## Ag$_2$BiCs$_2$K$_2$Sb in Pm
LDA results
calculated E$_{gap}$: 0.78 eV

## 3R-MoTe$_2$, two-dimensional (2D) nanosheet, 3 layers thick
HSE06@PBE results
calculated E$_{gap}$: 1.35 eV
measured: MoTe2 (P63/mmc): optical gap = 1.1 eV (monolayer, direct)

## D022-Ga$_3$Ti (1 0 0) in I4/mmm, 9.5 Å thick film
PBE results
calculated E$_{gap}$: 0.00 eV
measured: bulk Ga3Ti (tetragonal, I4/mmm): band gap = 0 eV (a metal, no gap)

## AgLaOS (1 0 0) in P4/nmm, 8.1 Å thick film
LDA results
calculated E$_{gap}$: 1.17 eV

## B2 ScRu in Pm-3m, (110) surface, 9.1 Å film
PBE results
calculated E$_{gap}$: 0.00 eV

## C$_2$NbTi in P2/m
PBEsol results
calculated E$_{gap}$: 0.00 eV

## InTe (1 0 1) in I4/mcm, 10.8 Å thick film
revTPSS results
calculated E$_{gap}$: 0.00 eV
measured: bulk InTe (tetragonal TlSe-type, I4/mcm): band gap = 0.4 eV (77 K, scanning tunnelling spectroscopy)

## ordered Bi$_2$S$_{1.5}$Se$_{1.5}$ in C2/m, two-dimensional (2D) nanosheet, 1 ML
HSE06@PBE results
calculated E$_{gap}$: 1.47 eV

## Hf$_2$Se$_6$Zr, two-dimensional (2D) nanosheet
HSE03 results
calculated E$_{gap}$: 0.93 eV

## ordered In$_{0.4}$Al$_{0.6}$As (11$\bar{2}$0) in R3m, 6.2 Å thick film
PBEsol results
calculated E$_{gap}$: 0.35 eV

## IrSbTe in Pca21, (100) surface, 9.6 Å film
HSE06@PBE results
remark: doubtful: the step to a band edge, which was taken from another method's bands, may not hold here
calculated E$_{gap}$: 0.51 eV

## ordered Zr$_{0.5}$Ti$_{0.5}$O$_2$ (1 0 0) in I$\bar{4}$m2, 3.9 Å thick film
HSE03 results
calculated E$_{gap}$: 5.02 eV
measured: bulk Zr0.5Ti0.5O2 (alloy, Pbcn): band gap = 3.65 eV (diffuse reflectance at room temperature)

## BeS$_4$Zn$_3$ in P$\bar{4}$3m
HSE06 results
calculated E$_{gap}$: 3.90 eV

## Zn4Si3GeN8 in P1
GLLB-SC results
calculated E$_{gap}$: 5.01 eV

## β-brass (CuZn) in Pm-3m, (110) surface, 10.5 Å film
PBEsol results
calculated E$_{gap}$: 0.00 eV
measured: bulk CuZn (Pm-3m): band gap = 0 eV (metallic, no gap)

## Si2C3 in C2/m, (001) surface, 4.2 Å film
PBEsol results
calculated E$_{gap}$: 0.00 eV

## cubic ClCsO$_4$ (1 1 0), 11.4 Å thick film
PBE0@PBE results
remark: doubtful: the cells may differ in a second way, such as a distortion that only some of them made, so their differences needn't come from the stated change
calculated E$_{gap}$: 7.55 eV

## zinc blende Si$_{0.5}$Sn$_{0.5}$ (1 1 0), H-capped slab of thickness 6.4 Å
HSE06@PBE results
calculated E$_{gap}$: 1.97 eV

## Mg$_2$O$_3$Zn (10$\bar{1}$0) in P$\bar{3}$m1, 7.8 Å thick film
HSE06 results
calculated E$_{gap}$: 1.17 eV

## rutile SnO2 in P42/mnm
r²SCAN results
calculated E$_{gap}$: 1.73 eV
measured: band gap = 3.6 eV (tetragonal)

## HfO$_2$STeZr in P2$_1$
B3LYP results
calculated E$_{gap}$: 3.04 eV

## Si in Ia-3, (110) surface, 11.8 Å film, hydrogen-capped
PBE results
calculated E$_{gap}$: 0.17 eV
measured: bulk Si (Ia-3): band gap = 0.03 eV (far-infrared transmission)

## ordered Mg$_{0.25}$Hg$_{0.25}$Cd$_{0.5}$Te in I$\bar{4}$
HSE06 results
calculated E$_{gap}$: 1.58 eV

## scheelite-type SrMoO4 in I41/a, (001) surface, 12.2 Å film
HSE06@PBE results
calculated E$_{gap}$: 5.47 eV

## trigonal Te (0001), 17.9 Å thick film
HSE03 results
calculated E$_{gap}$: 0.27 eV
measured: bulk Te (hexagonal, P3121): band gap = 0.33 eV

## A15 AlNb$_3$
WC results
calculated E$_{gap}$: 0.00 eV
measured: band gap = 0 eV (a metal, no gap)

## GeNiTi in Pnma
PBE results
calculated E$_{gap}$: 0.00 eV

## ordered GaP$_{0.6}$As$_{0.4}$ (1 0 0) in I$\bar{4}$m2, 5.9 Å thick film
PBE results
calculated E$_{gap}$: 0.36 eV
measured: bulk GaP0.6As0.4 (alloy, F-43m): band gap = 2.1 eV (300 K)

## tetragonal LaC2 in I4/mmm, (001) surface, 16.3 Å film
PBEsol results
calculated E$_{gap}$: 0.00 eV
measured: bulk LaC2 (tI6 (CaC2 type), I4/mmm): band gap = 0 eV (a metal, no gap)

## 2H-WS2 in P63/mmc, sheet, 3 layers
HSE06@PBE results
calculated E$_{gap}$: 1.73 eV
measured: WS2 (P63/mmc): optical gap = 2.09 eV (film, 1 layer, 0 K, A exciton in transmission)

## BiI$_6$Sb, two-dimensional (2D) nanosheet
PBE results
calculated E$_{gap}$: 2.31 eV

## CCaFKO$_3$ in P$\bar{6}$m2
GLLB-SC results
calculated E$_{gap}$: 8.75 eV